Calculated properties

| compound | symmetry | system | theory | remark | result | expt. |
|---|---|---|---|---|---|---|
| cubic BaZrO3 | Pm-3m | at 12 GPa | rigid-ion Morse (force field) | without LO-TO splitting | highest zone-center phonon 932 cm⁻¹ | BaZrO3 (cubic perovskite, Pm-3m) at ambient pressure: highest zone-centre phonon = 520 cm⁻¹ (ceramic, IR spectroscopy) |
| HfSc3N4 | Pm-3m | - | GGA-PBE | - | lattice constant a 4.512 Å; density 6.676 g/cm³; mean distance to the nearest neighbour 2.256 Å; shortest distance from Hf to its first shell of neighbours 2.256 Å; longest distance from Hf to its first shell of neighbours 2.256 Å | - |